Computed values

SnGeO4 [Cmmm], (010) surface, 10.0 Å film by HSE06 hybrid DFT => calculated Eg 2.20 eV
CuPtAl6 [P4/mmm] by DFT-LDA (remark: doubtful: it includes the strain energy of another functional's geometry) => mixing enthalpy with respect to Pm-3m CuAl3 and Pm-3m PtAl3 -6.962 meV/atom
HfTiGa2As2 [C2] by DFT (PBEsol) => unit cell dimension a 5.111 Å, unit-cell parameter b 8.645 Å, unit cell dimension c 5.143 Å
Ga4AlIn3Sb8 [R3m] by r2SCAN meta-GGA => calculated Eg 0.20 eV
3R-MoS2 [R3m], sheet, 2 layers by SCAN (remark: doubtful) => CBM depth below vacuum 4.40 eV [measured: MoS2 (P63/mmc): electron affinity 4 eV]
fcc In by DFT (PBEsol) (remark: doubtful) => mean density of states in a window of roughly ±0.4 eV centred on EF 0.479 states/eV per atom
InGa2AsP2 [P4mm] by DFT (PBEsol) (remark: doubtful: it includes the strain energy of another functional's geometry) => mixing enthalpy with respect to P4mm In3AsP2 and P4mm Ga3AsP2 23.08 meV/atom
Ba2ZrTiO6 [Amm2] by HSEsol => calculated widest band gap in the vicinity of the Fermi level 4.268 eV, calculated HOMO-LUMO energy gap ΔEHL 4.268 eV [measured: Ba2ZrTiO6 (alloy, Pm-3m): band gap 3.3 eV (diffuse reflectance)]
ScTaO4 [Pc] by HSE06 hybrid DFT => calculated Eg 4.52 eV
TiFeS2(10-10) surface [P-3m1], 5.8-Å-thick slab by vdW-DF2 (remark: doubtful) => mean density of states in a window of roughly ±0.2 eV centred on EF 0.825 states/eV per atom, near-EF spin polarization -66.62 %, maximum spin magnetic moment on a single atom 2.642 Bohr magnetons
Mg2ZnCl6 [C2/m] by DFT-LDA => calculated lowest direct bandgap 4.550 eV
TiCo2NiSi5 [Imm2], B_i⁰, 36-atom cell, chemical potentials of the pure elements by PET-OMAD-S (machine-learned potential) => formation enthalpy 0.86 eV
Mo2S3Se [R3m], Fe_Mo (next to 6 S), site fraction 1/8 by PBE+D3(BJ) => unit cell dimension a 3.185 Å, unit cell dimension c 36.15 Å, avg. dopant–NN distance (6 neighbors) 2.333 Å, relative change in volume per atom -0.648 %
Ga2Al3P5 [Cm], neutral P vacancy (site 1 of 5), 30-atom cell by DFT-LDA => calculated widest band gap in the vicinity of the Fermi level 0.967 eV, calculated HOMO-LUMO energy gap ΔEHL 0.000 eV
SnSiO4 [C2221], F_O (site 1 of 2), site fraction 1/16 by DFT (PBE) => substitutional energy -0.09 eV
TaW2 [Fmmm], Nb substituting for W, under -1.2% of biaxial strain in the (001) plane ({110} on the underlying cubic axes), 12.5% Nb by DFT (PBE) (remark: doubtful: differences from other cells or methods may come from unequal k-meshes, smearings or other settings) => mean density of states in a window of roughly ±0.4 eV centred on EF 0.605 states/eV per atom
Sn2PbSeTe2(11-20) surface [P3m1], 8.8-Å-thick slab by DFT (PBEsol) => ⟨dNN⟩ 2.886 Å, extent of the slab's atomic coordinates along the surface normal 6.875 Å, shortest nearest-neighbor distance 2.757 Å
molybdomenite (PbSeO3) by r2SCAN meta-GGA => calculated lowest direct bandgap 3.451 eV [measured: band gap 3.17 eV]
tetragonal perovskite PbTiO3, Sc_Ti, 16.7% Sc-doped by DFT-LDA => calculated widest band gap in the vicinity of the Fermi level 1.903 eV, calculated HOMO-LUMO energy gap ΔEHL 0.000 eV
HfCl4 [P2/c] by PBE+D3(BJ) => mean clamped-ion dielectric constant 3.242, directionally averaged long-wavelength refractive index 1.800
ZrO2 [P42/nmc], La substituting for Zr, 1 in 8 by DFT (PBEsol) => substitutional energy 2.90 eV
TiMoN [I41md], Bi_Mo, 10% Bi-doped by DFT (PBEsol) => mean density of states in a window of roughly ±0.4 eV centred on EF 0.680 states/eV per atom
ScCdInO4 [R3m] by MACE-MPA-0 (machine-learned potential) => bulk modulus 128 GPa
ScGe(010) surface [Cmcm], 15.2-Å-thick slab by PET-OMAD-S (machine-learned potential) => γ_surf 1.06 J/m^2
LiSbTe2 [P-3m1] by HSE06@PBE => calculated Eg 0.96 eV
MgZn2O3 [R3], neutral Mg vacancy (site 1 of 2), 24-atom cell by DFT (PBEsol) (remark: doubtful: the moment doesn't fit the electron count, so bands are partly filled on this k-mesh) => calculated widest band gap in the vicinity of the Fermi level 1.485 eV, calculated HOMO-LUMO energy gap ΔEHL 0.000 eV [measured: MgZn2O3 (alloy, P63mc): band gap 3.99 eV (film, optical transmission)]
Al by PW91 => mean density of states in a window of roughly ±0.2 eV centred on EF 0.390 states/eV per atom, mean Fermi speed 15.03 10⁵ m/s
wurtzite InAs [P63mc], at a (0001) biaxial strain of -3% by B3LYP (remark: doubtful: the run may have ended in a false, metastable or unconverged electronic or spin state) => calculated widest band gap in the vicinity of the Fermi level 0.767 eV, calculated HOMO-LUMO energy gap ΔEHL 0.767 eV [measured: InAs (wurtzite, P63mc): band gap 0.48 eV (nanostructure, 10 K, polarized photocurrent spectroscopy)]
TiWO5 [Pmn21] by PET-OMAD-S (machine-learned potential) (remark: without LO-TO splitting) => ω_max(Γ) 976 cm-1
Au4Al5Ga3 [P-43m], V_Ga⁰, periodic cell with 24 atoms by PBE+D3(BJ) => mean density of states in a window of roughly ±0.4 eV centred on EF 0.351 states/eV per atom
Si3C2Sn(11-20) surface [P3m1], 5.3-Å-thick slab by DFT (PBE) => γ_surf 0.70 J/m^2
NaLiTa2O6 [R3] by DFT (PBEsol) => bulk modulus 122 GPa